rhombohedral zinc(II) selenide (ZnSe) in R3m, rhombohedral was studied in PBEsol, where its volume equals 22 Å^3/atom. In the lab, ZnSe (F-43m) shows a volume of 22.55 Å³/atom (diffraction).